First-principles data

crystal, space group, case, measured, theory, calculated band gap [eV]
KNa2P, Pmmn, under biaxial strain of +1.5% in the (001) plane, -, SCAN, 0.70
ZnNi5V4O16, C2/m, -, -, DFT (r2SCAN), 1.79
PrAuGe, P63mc, -, -, hybrid DFT (HSE06), 0.00
Mg2HgO3, P-6m2, -, -, AM05, 0.00
NaK3S2, P-4m2, -, -, hybrid DFT (HSE06), 3.21
CdHg2Zn2Se5, R3m, +1.2% biaxial strain in the (0001) plane, -, hybrid DFT (HSE06), 0.80
CsCuGe2, P42/mmc, -, -, RS-DDH, 1.59
Be4SeS3, I4mm, -, -, rVV10, 3.12
Na3SH, Pm-3m, -, -, DFT-LDA, 3.06
V2Al, Cmcm, at p = 3 GPa, -, hybrid DFT (HSE06), 0.00
MgCu2GeTe4, I-42m, on the lattice of MgCu2SiTe4, -, hybrid DFT (HSE06), 0.87
Lu3InC2F4, Cm, -, -, optB88-vdW, 1.32
Tl2CdZnF6, Fm-3m, -, -, hybrid DFT (HSE06), 5.24
In4NSb3, R3m, -, -, hybrid DFT (HSE06), 0.00
wolframite-type GaTaO4, P2/c, "+1% uniaxial strain along [100], other dimensions held", "unstrained GaTaO4 (P2/c): band gap = 4.61 eV (powder, diffuse reflectance)", TASK, 4.72
VCrC, P3m1, -, -, HSE12, 0.00
KNi2Se2, I4/mmm, at p = 12 GPa, "KNi2Se2 (I4/mmm) at ambient pressure: band gap = 0 eV (metallic, no gap)", hybrid DFT (HSE06), 0.00
YZr2N3, P-3m1, -, -, DFT (r2SCAN), 0.00
LiSeSbS, Pm, keeping the LiSeAsS lattice, -, DFT (r2SCAN), 0.00
barium orthogermanate, I4/mmm, keeping the Ba2SnO4 lattice, -, hybrid DFT (HSE06), 3.67
A15 Nb3Si, Pm-3n, uniaxial strain ε = +0.5% along [110], "unstrained Nb3Si (Pm-3n): band gap = 0 eV (a metal, no gap)", hybrid DFT (HSE06), 0.00
SrPdAs, P63/mmc, keeping the SrPdP lattice, -, hybrid DFT (HSE06), 0.00
LuVS4, C2/c, -, -, PBEsol+DMFT, 0.00
Cu3Au-type HfPt3, -, -, -, GW (G0W0 from PBEsol), 0.00